Computed values

GeSi5 in P3m1, #156 / revTPSS (remark: doubtful: it includes the strain energy of another functional's geometry) / formation energy per atom: 0.01 eV atom⁻¹
Nb2AsP in Imm2 / LDA / calculated band gap: 0.00 eV
Pb5SnO6 in Pm, #6, two-dimensional (2D) nanosheet, 2 layers thick / LDA / m_h* (harmonic average over directions): 2.259 m_e
Si2CGe(11-20) slab in P3m1, #156, d_slab = 6.8 Å / PBEsol / surface energy γ: 0.46 J m⁻²
GaB2N3(100) slab in Imm2, #44, d_slab = 5.4 Å / PBEsol / electron affinity (EA): 3.57 eV
TaTi3Ge2Si6 in C2, #5 / PBE / mean atomic volume: 14.7 Å^3/atom
Li2ZnSi3(11-20) slab in P3m1, #156, d_slab = 6.1 Å / PBE / E_vac − E_F: 4.38 eV
V2MnFe in P4/mmm, (110) surface, 8.0 Å film / r2SCAN (remark: doubtful) / E_vac − E_F: 4.65 eV
ZnSiSb2 in R3m, neutral Si-on-Sb antisite (next to 1 Si and 3 Zn), 28-atom cell / r2SCAN / density of electronic states g(E) within roughly 0.4 eV on either side of the Fermi level: 0.209 states/eV per atom
WS2 in P63/mmc, sheet, 1 layer / MS2 / E_vac − E_VBM: 5.81 eV [measured: WS2 (R3m): ionisation energy 5.74 eV (film, 1 layer)]
trigonal BaSi2 in P-3m1, (11-20) surface, 6.1 Å film / PET-OMat-S (machine-learned potential) / surface energy γ: 0.48 J m⁻²
Ni3Al4(001) slab in C2/m, #12, d_slab = 9.0 Å / AM05 / E_vac − E_F: 4.20 eV
ordered Al0.5Ga0.5As(11-20) slab in P3m1, #156, d_slab = 8.0 Å / PBEsol / average nearest-neighbour interatomic distance: 2.434 Å / film thickness measured between the outermost atomic centers: 6.480 Å / minimum nearest-neighbour distance: 2.412 Å
Na2LiN3O6 in Imm2, #44 / r2SCAN (remark: doubtful: it includes the strain energy of another functional's geometry) / formation energy per atom: -0.91 eV atom⁻¹
B19 TiPt(001) slab in Pmma, #51, d_slab = 9.6 Å / PBE (remark: doubtful: it includes the strain energy of another functional's geometry) / surface energy γ: 1.92 J m⁻²
Cs2AgInCl2F4 in I4/mmm, #139 / PBEsol / mean atomic volume: 22.6 Å^3/atom
scheelite-type KO4I, neutral Cu_i center, 24-atom simulation cell / PBE / calculated E_LUMO − E_HOMO: 0.359 eV
TiTaAl4 in Amm2, #38 / optB88-vdW (remark: doubtful: it includes the strain energy of another functional's geometry) / formation energy per atom: -0.34 eV atom⁻¹
thallium tetrafluoroaluminate in I4/mcm, #140, neutral V_Tl center, 24-atom simulation cell / r2SCAN / calculated largest eigenvalue gap in the neighborhood of the Fermi level: 4.061 eV / calculated E_LUMO − E_HOMO: 0.000 eV
spinel tritin tetranitride, neutral V_Sn center (4-fold site), 28-atom simulation cell / PBE / M_tot per cell: 4.001 Bohr magnetons / largest local magnetic moment (spin contribution): 0.526 Bohr magnetons
alpha-quartz silicon(IV) oxide(0001) slab, d_slab = 10.9 Å / r²SCAN+rVV10 / calculated direct gap E_g,dir: 4.345 eV [measured: bulk SiO2 (P42/mnm): optical gap 8.75 eV (single crystal, 290 K, optical absorption threshold)]
TaNO in C2/m, (100) surface, 12.4 Å film / PBEsol / surface energy γ: 1.05 J m⁻²
NbWSe4 in P-6m2, #187, Ga_W center, 1 of 4 replaced / MACE-MPA-0 (machine-learned potential) (remark: doubtful: it includes the strain energy of another functional's geometry) / energy of substitution: 1.68 eV
Ga8Se5TeS2, two-dimensional (2D) nanosheet / MS2 / effective mass of electrons: 0.26 m_e